Compound & Symmetry & System & Functional & Remark & Result & expt. \\
\hline
Ca$_{2}$N$_{3}$V & C2/c & - & PBE0 & - & theoretical band gap 3.49 eV & - \\
MgMn2O4 & Fddd & Sn substituting for Mn, 1 in 8 & PBEsol & - & substitution energy E$_{sub}$ 1.16 eV & - \\
CCdSeZr (11$\bar{2}$0) & P3m1 & t$_{film}$ = 8.0 Å & r2SCAN & - & CBM depth below vacuum 3.61 eV & - \\
Br$_{3}$ClK$_{4}$ & Im$\bar{3}$m & - & GW (G₀W₀@PBE) & - & theoretical band gap 6.74 eV & - \\
C$_{4}$HfMoZr$_{2}$ & Cm & - & PBE & - & volume per atom 12.1 Å³/atom & - \\
GeSi$_{3}$Zr$_{2}$ & C2 & - & PBEsol & - & DOS within ~0.4 eV of E$_{F}$ 0.338 states/eV per atom & - \\
HfSi$_{4}$Ti (010) & Amm2 & t$_{film}$ = 7.2 Å & PBEsol & - & electron work function 4.58 eV & - \\
AlO$_{3}$Y & P3m1 & - & HSE06@PBE & - & theoretical band gap 4.85 eV & - \\
As$_{2}$Ga$_{3}$P & P3m1 & neutral arsenic vacancy ($\mathrm{V_{As}}$) (site 1 of 4), 36 atoms per supercell & PBE & doubtful & net spin magnetization integrated over the cell 0.500 μ_B; maximum local spin moment 0.056 μ_B & - \\
Mg4Ta2Se9 & P-3c1 & neutral O interstitial, 30-atom cell & HSE06@PBE & - & theoretical largest eigenvalue gap in the neighborhood of the Fermi level 1.490 eV; theoretical E$_{LUMO}$ − E$_{HOMO}$ 1.490 eV & - \\
CSTi$_{2}$ MAX phase (11$\bar{2}$0) & - & t$_{film}$ = 6.3 Å & r2SCAN & - & electron work function 3.92 eV & - \\
CoCuNi (100) & Imm2 & t$_{film}$ = 6.1 Å & PBEsol & - & electron work function 4.56 eV & - \\
N$_{3}$Sc$_{2}$Y & Immm & - & LDA & - & volume per atom 11.9 Å³/atom & - \\
GeSi & P2$_{1}$ & - & HSE06 & - & theoretical largest eigenvalue gap in the neighborhood of the Fermi level 1.103 eV; theoretical E$_{LUMO}$ − E$_{HOMO}$ 1.103 eV & Si0.5Ge0.5 (alloy, amorphous): optical gap 1.43 eV (film, hydrogenated a-Si,Ge:H, about 50 at.% Ge, magnetron sputtered, Tauc plot) \\
BiNi$_{2}$SbY$_{2}$ (11$\bar{2}$0) & R3m & t$_{film}$ = 8.9 Å & PBEsol & - & CBM depth below vacuum 3.48 eV & - \\
As$_{3}$In$_{6}$PSb$_{2}$ & P3m1 & substitutional tin on the indium site ($\mathrm{Sn_{In}}$) (site 1 of 6), 1/18 substitution & PBE+D3(BJ) & - & theoretical E$_{LUMO}$ − E$_{HOMO}$ 0.000 eV & - \\
AsGaMo (100) & I4mm & t$_{film}$ = 6.6 Å & PBEsol & - & DOS within ~0.2 eV of E$_{F}$ 0.772 states/eV per atom & - \\
Na$_{2}$NbO$_{6}$Ta & R3 & - & PBEsol & doubtful & hole effective mass (harmonic mean over directions) 4.553 m_0 & - \\
niobium tetratelluride & P4/mcc & - & PBE & - & volume per atom 30.5 Å³/atom & volume 27.67 Å³/atom (diffraction) \\
tungsten(IV) oxide & R3m & freestanding sheet, 1-layer slab & LDA & doubtful: it includes the strain energy of another functional's geometry & formation energy per atom -2.26 eV/atom & - \\
Al$_{2}$GaInSe$_{6}$ & R3 & neutral interstitial indium ($\mathrm{In_{i}}$), 30 atoms per supercell & PBEsol & doubtful & net spin magnetization integrated over the cell 0.157 μ_B; maximum local spin moment 0.014 μ_B & - \\
Ge$_{2}$Si$_{6}$TaTi$_{3}$ & C2 & - & PBE & - & mass per unit volume 5.991 g/cm3; mean nearest-neighbour distance 2.568 Å; unit-cell parameter a 8.664 Å; length of lattice vector b 8.384 Å; lattice parameter c 4.872 Å; angle β between the conventional lattice vectors a and c 90.04 degrees & - \\
K$_{2}$NbO$_{6}$Sb & Fm$\bar{3}$m & - & PBE & - & volume per atom 13.0 Å³/atom & - \\
NbO$_{8}$TaY$_{2}$ & P2 & - & r2SCAN & - & formation energy per atom -3.56 eV/atom & - \\